AuAgGa4 intermetallic [Pmn21, no. 31], biaxial ε∥ = -0.8%, (010) plane by DFT (PBEsol) -> lattice constant a 3.537 Å, lattice constant b 7.071 Å, lattice constant c 8.379 Å, density 9.251 g/cm³, mean distance to the nearest neighbour 2.635 Å, shortest distance from Au to its first shell of neighbours 2.563 Å
lithium vanadium fluoride (Li2VF6) [P42/mnm, no. 136] by PBE+U -> lattice constant a 4.667 Å, lattice constant c 9.115 Å; vs experiment: a = 4.6, c = 8.966 Å (powder X-ray diffraction)
aluminum orthotantalate [Cmc21, no. 36], [001] axis strained uniaxially by -3% by DFT (PBE) -> lattice constant a 3.658 Å, lattice constant b 16.20 Å, lattice constant c 4.875 Å, density 6.254 g/cm³, mean distance to the nearest neighbour 1.846 Å, shortest distance from O to its first shell of neighbours 1.809 Å; vs experiment: unstrained AlTaO4 (alumotantite, Pbcn): density 7.47 g/cm³
CsSmMnSe4 [P212121] by DFT (PBE) -> lattice constant a 6.446 Å, lattice constant b 7.173 Å, lattice constant c 18.88 Å
lithium manganese gallium oxide (Li2Mn3GaO8) [R-3m, no. 166], at 4 GPa by r2SCAN meta-GGA -> lattice constant a 5.655 Å, lattice constant c 14.22 Å, density 4.763 g/cm³, mean distance to the nearest neighbour 1.904 Å, shortest distance from Ga to its first shell of neighbours 1.969 Å, longest distance from Ga to its first shell of neighbours 1.969 Å
CdZnCl4 [C2/m] by PBE+D3(BJ) -> lattice constant a 11.84 Å, lattice constant b 3.691 Å, lattice constant c 6.458 Å, density 3.829 g/cm³, mean distance to the nearest neighbour 2.511 Å, β of the conventional cell 100.9 °
2H-zinc monosulfide, [11-20] axis strained uniaxially by -3.6% by DFT (PBEsol) -> lattice constant a 3.791 Å, lattice constant c 6.252 Å, density 4.270 g/cm³, mean distance to the nearest neighbour 2.305 Å, shortest distance from S to its first shell of neighbours 2.305 Å, longest distance from S to its first shell of neighbours 2.317 Å; vs experiment: unstrained ZnS (2H wurtzite, P63mc): a = 3.823, c = 6.256 Å (pure end member of linear composition fit); unstrained ZnS (wurtzite 2H, P63mc): density 4.09 g/cm³ (X-ray density)
Pt3PdGeSi3 [Pm], +1.5% biaxial strain in the (100) plane by DFT (PBEsol) -> lattice constant a 5.521 Å, lattice constant b 3.663 Å, lattice constant c 6.077 Å, density 11.47 g/cm³, mean distance to the nearest neighbour 2.436 Å, shortest distance from Pd to its first shell of neighbours 2.426 Å
ordered LiCl0.75Br0.25 [C2/m, no. 12], biaxial ε∥ = +2.4%, (010) plane by DFT (PBEsol) -> lattice constant a 12.37 Å, lattice constant b 3.601 Å, lattice constant c 6.472 Å, density 2.504 g/cm³, mean distance to the nearest neighbour 2.553 Å, shortest distance from Li to its first shell of neighbours 2.519 Å
Mg3CdZn4O8 [Pm], +1% uniaxial strain along [001] by DFT (PBEsol) -> lattice constant a 5.633 Å, lattice constant b 3.264 Å, lattice constant c 10.98 Å, density 4.809 g/cm³, mean distance to the nearest neighbour 1.983 Å, shortest distance from Mg to its first shell of neighbours 1.961 Å
indium gallium aluminum antimonide (In2GaAl2Sb5) [R3m, no. 160] by DFT (PBE) -> lattice constant a 4.517 Å, lattice constant c 55.41 Å, density 4.896 g/cm³, mean distance to the nearest neighbour 2.728 Å, shortest distance from Ga to its first shell of neighbours 2.691 Å, longest distance from Ga to its first shell of neighbours 2.741 Å
Au3Ag3Sn2 [Pmm2], at 5 GPa by DFT (PBEsol) -> lattice constant a 2.978 Å, lattice constant b 9.267 Å, lattice constant c 5.227 Å, density 13.26 g/cm³, mean distance to the nearest neighbour 2.844 Å, shortest distance from Sn to its first shell of neighbours 2.950 Å
Li2Sb2O3Te3 [R3, no. 146], [0001] axis strained uniaxially by -1% by DFT (PBEsol) -> lattice constant a 5.635 Å, lattice constant c 22.34 Å, density 5.580 g/cm³, mean distance to the nearest neighbour 2.342 Å, shortest distance from Te to its first shell of neighbours 2.932 Å, longest distance from Te to its first shell of neighbours 3.339 Å
potassium aluminum ruthenium oxide (KAlRu2O6) [Imm2, no. 44] by r2SCAN meta-GGA -> lattice constant a 5.801 Å, lattice constant b 7.207 Å, lattice constant c 5.165 Å, density 5.602 g/cm³, mean distance to the nearest neighbour 1.912 Å, shortest distance from K to its first shell of neighbours 2.299 Å
Hf2S3Se [P3m1], +1.5% biaxial strain in the (0001) plane by PBE+D3(BJ) -> lattice constant a 3.687 Å, lattice constant c 11.59 Å, density 6.478 g/cm³, mean distance to the nearest neighbour 2.574 Å, shortest distance from S to its first shell of neighbours 2.544 Å, longest distance from S to its first shell of neighbours 2.559 Å
terbium manganese phosphide (TbMn6P4) [P-6m2, no. 187] by DFT (PBE) -> lattice constant a 6.852 Å, lattice constant c 3.420 Å
cadmium tin zinc oxide (CdSn2ZnO4) [Pmm2, no. 25] by r2SCAN+D3(BJ) -> lattice constant a 5.456 Å, lattice constant b 5.511 Å, lattice constant c 4.456 Å, density 5.940 g/cm³, mean distance to the nearest neighbour 2.079 Å, shortest distance from Sn to its first shell of neighbours 2.180 Å
Al2Ga2SbPAs2 [Aem2, no. 39], biaxial ε∥ = -3%, (010) plane by r2SCAN meta-GGA -> lattice constant a 7.877 Å, lattice constant b 8.280 Å, lattice constant c 11.12 Å, density 4.543 g/cm³, mean distance to the nearest neighbour 2.404 Å, shortest distance from Ga to its first shell of neighbours 2.402 Å
Hf4CN2 [Cmme, no. 67], biaxial ε∥ = +0.8%, (001) plane by DFT (PBEsol) -> lattice constant a 6.440 Å, lattice constant b 9.166 Å, lattice constant c 6.346 Å, density 13.37 g/cm³, mean distance to the nearest neighbour 2.226 Å, shortest distance from C to its first shell of neighbours 2.259 Å
vanadium manganese nickel oxide (V4Mn2Ni3O18) [P-1, no. 2] by PBE+U -> lattice constant a 4.877 Å, lattice constant b 7.147 Å, lattice constant c 9.025 Å
rubidium copper titanium nitride (RbCuTiN2) [P-4m2, no. 115] by DFT (PBEsol) -> lattice constant a 3.565 Å, lattice constant c 6.423 Å, density 4.575 g/cm³, mean distance to the nearest neighbour 2.188 Å, shortest distance from Cu to its first shell of neighbours 2.011 Å, longest distance from Cu to its first shell of neighbours 2.011 Å
6H-carborundum [P63mc, no. 186], biaxial ε∥ = +0.5%, (0001) plane by DFT (PBE) -> lattice constant a 3.110 Å, lattice constant c 15.17 Å, density 3.143 g/cm³, mean distance to the nearest neighbour 1.900 Å, shortest distance from Si to its first shell of neighbours 1.899 Å, longest distance from Si to its first shell of neighbours 1.905 Å; vs experiment: unstrained SiC (wurtzite, 6-layer polytype, P63mc): a = 3.08 Å (listed c/a implies six-layer (6H) cell); unstrained SiC (α (6H), P63mc): density 3.2 g/cm³
WCrCN [I-4m2], at 6 GPa by DFT (PBEsol) -> lattice constant a 4.187 Å, lattice constant c 8.409 Å, density 11.80 g/cm³, mean distance to the nearest neighbour 2.051 Å, shortest distance from C to its first shell of neighbours 2.036 Å, longest distance from C to its first shell of neighbours 2.169 Å
Ta3NbN4O4 [Cm], +3% biaxial strain in the (001) plane by r2SCAN meta-GGA -> lattice constant a 13.48 Å, lattice constant b 3.978 Å, lattice constant c 6.667 Å, density 7.405 g/cm³, mean distance to the nearest neighbour 1.961 Å, shortest distance from Ta to its first shell of neighbours 1.907 Å
scandium copper indium oxide (ScCu2InO4) [C2/m, no. 12], biaxial ε∥ = -2.25%, (001) plane by DFT (PBEsol) -> lattice constant a 11.30 Å, lattice constant b 3.180 Å, lattice constant c 5.762 Å, density 5.665 g/cm³, mean distance to the nearest neighbour 1.878 Å, shortest distance from O to its first shell of neighbours 1.795 Å
strontium lead neodymium oxide (SrPbNd4O8) [Amm2, no. 38], biaxial ε∥ = +1.5%, (010) plane by DFT (PBE) -> lattice constant a 11.62 Å, lattice constant b 3.499 Å, lattice constant c 11.82 Å, density 6.909 g/cm³, mean distance to the nearest neighbour 2.369 Å, shortest distance from Pb to its first shell of neighbours 2.382 Å
HfZrTi2O8 [Pmm2], +2.4% uniaxial strain along [001] by DFT (PBEsol) -> lattice constant a 3.844 Å, lattice constant b 3.862 Å, lattice constant c 10.34 Å, density 5.339 g/cm³, mean distance to the nearest neighbour 1.986 Å, shortest distance from O to its first shell of neighbours 1.951 Å
V2Ta Laves phase [Fd-3m, no. 227] by DFT (PBE) -> lattice constant a 7.142 Å, density 10.31 g/cm³, mean distance to the nearest neighbour 2.670 Å, shortest distance from Ta to its first shell of neighbours 2.961 Å, longest distance from Ta to its first shell of neighbours 3.092 Å; vs experiment: a = 7.16 Å (diffraction)
WTaSTe3 [P3m1], at 4 GPa by rev-vdW-DF2 -> lattice constant a 3.409 Å, lattice constant c 13.23 Å, density 9.725 g/cm³, mean distance to the nearest neighbour 2.655 Å, shortest distance from S to its first shell of neighbours 2.442 Å, longest distance from S to its first shell of neighbours 2.442 Å
ordered Hf0.5Ti0.5Te2 [P-3m1, no. 164], [11-20] axis strained uniaxially by -0.5% by PBE+D3(BJ) -> lattice constant a 3.791 Å, lattice constant c 12.94 Å, density 7.620 g/cm³, mean distance to the nearest neighbour 2.809 Å, shortest distance from Ti to its first shell of neighbours 2.762 Å, longest distance from Ti to its first shell of neighbours 2.766 Å
NbAsI [Cm, no. 8], [100] axis strained uniaxially by -3% by DFT (PBE) -> lattice constant a 18.92 Å, lattice constant b 3.613 Å, lattice constant c 6.929 Å, density 6.203 g/cm³, mean distance to the nearest neighbour 2.624 Å, shortest distance from Nb to its first shell of neighbours 2.474 Å
Ti3HfGe2Si6 [P2, no. 3], biaxial ε∥ = -0.75%, (001) plane by DFT (PBE) -> lattice constant a 4.894 Å, lattice constant b 8.405 Å, lattice constant c 5.023 Å, density 5.847 g/cm³, mean distance to the nearest neighbour 2.597 Å, shortest distance from Si to its first shell of neighbours 2.576 Å